Simulation summary

| Formula | Space group | Case | experiment | Functional | Result |
|---|---|---|---|---|---|
| Heusler Co₂FeSi | - | +1.8% shear strain between [001] and [110] | unstrained Co2FeSi (L2_1 full Heusler, Fm-3m): ordered moment = 2.6 μB (for Fe, 300 K, XMCD at L2) | PBEsol+SOC | largest spin moment on one atom 2.667 μB; largest orbital moment on one atom, in size 0.067 μB |
| stannite Ag₂CoSnS₄ | - | - | - | PBEsol+SOC | density of states within about 0.2 eV of the Fermi level 0.357 states/eV per atom; largest spin moment on one atom 2.141 μB; largest orbital moment on one atom, in size 0.187 μB |
| Pd₂PtHg₂O₈ | C2/m, #12 | - | - | TASK | median energy of the optical transitions 3.978 eV |
| RbZnCoH₆ | P312, #149 | - | - | LDA | lowest optical phonon at the zone centre (negative if imaginary) 65.06 cm⁻¹ |
| FeTe5 | Cmmm | - | - | PBEsol | density 6.979 g/cm³; mean distance to the nearest neighbour 2.788 Å; lattice constant a 3.859 Å; lattice constant b 14.50 Å; lattice constant c 5.901 Å; mean distance from the Fe site to its 6 nearest neighbours 2.700 Å |
| PtCoNi₁₄ | Amm2, #38 | - | - | r2SCAN | density 10.20 g/cm³; mean distance to the nearest neighbour 2.462 Å; lattice constant a 8.138 Å; lattice constant b 4.979 Å; lattice constant c 8.642 Å; mean distance from the Pt site to its 12 nearest neighbours 2.515 Å |
| RbPbGeO3F | P-6m2 | - | - | mBJ | hole mass (harmonic mean over directions) 0.876 m_e |
| Mg₃Al₂P₄ | C2/c, #15 | at 6 GPa | - | PBEsol | hole mass (harmonic mean over directions) 0.434 m_e |